formula; symmetry; system; theory; remark; theoretical smallest direct gap [eV]; observed
HfTiO4; P-4m2; at 12 GPa; HSE06; -; 4.027; -
Cs4As3Cl3; Cm, monoclinic; -2% biaxial strain in the (001) plane; PBE; -; 0.465; -
GeSi3O8; Immm, orthorhombic; +2.25% biaxial strain in the (001) plane; HSE06@PBE; -; 5.350; -
AgBr; Fm-3m; on the lattice of AgCl; PBE0; -; 4.622; unstrained AgBr (phase not stated): smallest direct gap 4.44 eV (4.2 K, exciton peak plus binding energy, optical absorption)
Mg3PAs; Cmme, orthorhombic; -1% biaxial strain in the (100) plane; HSE06@PBE; -; 1.405; -
ferroelectric orthorhombic zirconia; -; -; LDA; -; 3.921; ZrO2 (monoclinic, P21/c): smallest direct gap 5.3 eV (electron energy loss spectroscopy)
aluminum monoxycarbide; P-6m2, hexagonal; -; PBE0@PBE; -; 3.628; -
ZnCdSi2O6; Cm, monoclinic; +1.5% biaxial strain in the (010) plane, other dimensions held; PBEsol; -; 1.180; -
lithium bismuthate; R-3c, rhombohedral; at 4 GPa; PBE; -; 0.783; LiBiO3 (Pccn) at ambient pressure: band gap 1.63 eV
AlBN2; Pmma, orthorhombic; -; LDA; -; 2.610; -
hafnium zirconium chloride HfZrCl8; P2, monoclinic; -1% biaxial strain in the (100) plane; HSE06@PBE; -; 5.205; -
BHfN2Cl; I-4m2, tetragonal; -; HSEsol; -; 4.412; -
SnPbSSe; R3m, rhombohedral; -; HSE06@PBE; doubtful: the gap is so narrow that the bands may be crossed or inverted; 0.118; -
As2Te3; -; sheet; HSE06@PBE; -; 1.535; -
rocksalt silver chloride; Fm-3m, cubic; +1.6% biaxial strain in the (111) plane; GFN1-xTB (tight binding); -; 3.123; unstrained AgCl (Fm-3m): smallest direct gap 5.15 eV (single crystal, direct transition at zone centre)
rhombohedral Al4C3; R-3m; +1.5% biaxial strain in the (0001) plane; PW91; -; 1.993; -
Li2ClBr; R-3m, rhombohedral; +2.25% shear strain between [1-100] and [0001]; GW (G0W0@PBE); -; 7.340; -
tetragonal lead titanate; P4mm, tetragonal; -2% biaxial strain in the (110) plane; optB88-vdW; -; 2.194; -
cadmium sulfide; P63mc, hexagonal; -; PBE0; -; 2.709; CdS (sphalerite, F-43m): band gap 2.42 eV (298 K)
lutetium silver selenide LuAgSe2; P212121, orthorhombic; +1.2% uniaxial strain along [100]; HSE06@PBE; -; 2.203; -
cubic calcium fluoride; -; +1% uniaxial strain along [001]; TASK; -; 10.20; unstrained CaF2 (Fm-3m): smallest direct gap 12.1 eV (far-UV reflectance)
CdZnSeTe; P3m1; -; GLLB-SC; -; 1.331; -
barium hafnium zirconium oxide Ba2HfZrO6; P4/mmm, tetragonal; on the lattice of Pb2HfZrO6; vdW-DF-cx; -; 3.466; -
Mo2S2SeTe; P3m1, trigonal; -; HSE06; -; 0.933; -
GeBiSbS4; R3m, rhombohedral; -; rev-vdW-DF2; -; 0.255; -
lead titanium tin oxide Pb2TiSnO6; P4mm, tetragonal; +2% biaxial strain in the (001) plane, other dimensions held; PBEsol; -; 1.995; -
willemite-II silicon nitride; I-43d, cubic; -; HSE06+D3(BJ); -; 5.724; Si3N4 (γ, spinel, Fd-3m): band gap 5.05 eV
Li2TaNbO6; P4/m; at 3 GPa; HSE06@PBE; -; 4.198; -
high quartz (silica); -; +0.8% biaxial strain in the (11-20) plane; HSE06@PBE; -; 7.510; unstrained SiO2 (P42/mnm): optical gap 8.75 eV (single crystal, 290 K, optical absorption threshold)
rutile SnO2; P42/mnm; +1.6% biaxial strain in the (001) plane, other dimensions held; HSE06@PBE; -; 2.404; unstrained SnO2 (P42/mnm): band gap 3.54 eV
tungsten molybdenum selenide WMoSe4; -; 2D slab, +1.5% uniaxial strain in its plane, at right angles to a shortest lattice vector; HSEsol; -; 1.922; -
TiGeO4; Cmmm, orthorhombic; -; r2SCAN; -; 1.643; -